DFT results

When YCuAs (P-6m2, hexagonal) is calculated with LDA, the E$_f$ is -0.96 eV atom⁻¹.
When aluminum phosphide (P-6m2, hexagonal) is calculated with r2SCAN-L, the E$_f$ is -0.12 eV atom⁻¹. In the lab, AlP (F-43m) shows a formation enthalpy of -166.5 kJ/mol (single crystal, 298 K).
When Sc2Ga3N5 (Imm2) is calculated with optB88-vdW (remark: doubtful: it includes the strain energy of another functional's geometry), the E$_f$ is -1.05 eV atom⁻¹.
We ran PBEsol on Ba$_2$LuPdO$_6$ (Fm-3m, cubic) and found that its E$_f$ is -2.26 eV atom⁻¹.
When CuAgSn$_2$N$_2$O$_2$ (Pm, monoclinic) is calculated with MACE-MPA-0 (machine-learned potential), the E$_f$ is -0.38 eV atom⁻¹.
When Sc$_6$TaSbO$_2$ (Fm-3m, cubic) is calculated with LDA, the E$_f$ is -1.54 eV atom⁻¹.
We ran MACE-MPA-0 (machine-learned potential) on IrCu (R-3m, rhombohedral) and found that its E$_f$ is 0.09 eV atom⁻¹.
When A15 Nb3Sn (Pm-3n) is calculated with r2SCAN, the E$_f$ is -0.23 eV atom⁻¹. In the lab, NbSn0.3333 (alloy, Pm-3n) shows a formation enthalpy of -21.59 kJ/mol (298 K, Knudsen effusion mass spectrometry at high temperature).
We ran MS1 on GaSiSb (P-3m1, trigonal) and found that its E$_f$ is 0.05 eV atom⁻¹.
We ran PET-OMAD-S (machine-learned potential) on ordered Sn$_{0.4}$Ge$_{0.6}$ (C2/m, monoclinic) and found that its E$_f$ is 0.04 eV atom⁻¹.
We ran PBEsol on ordered W$_{0.5}$Mo$_{2.5}$Al (P-4m2, tetragonal) and found that its E$_f$ is -0.22 eV atom⁻¹.
We ran PET-OMat-S (machine-learned potential) on Cd3MgS2Se2 (R3m) and found that its E$_f$ is -0.80 eV atom⁻¹.
When Sc$_3$SeO$_2$ (Immm, orthorhombic) is calculated with r2SCAN, the E$_f$ is -2.41 eV atom⁻¹.
We ran r2SCAN on Na$_2$HPS$_4$ (Cm, monoclinic) and found that its E$_f$ is -0.78 eV atom⁻¹.
When Ta$_3$S$_2$ (I4/mmm, tetragonal) is calculated with rev-vdW-DF2, the E$_f$ is -0.76 eV atom⁻¹.
We ran PET-MAD-S 1.6 (machine-learned potential) on Ra$_4$BiP$_3$H$_4$ (R3m, rhombohedral) and found that its E$_f$ is -0.61 eV atom⁻¹.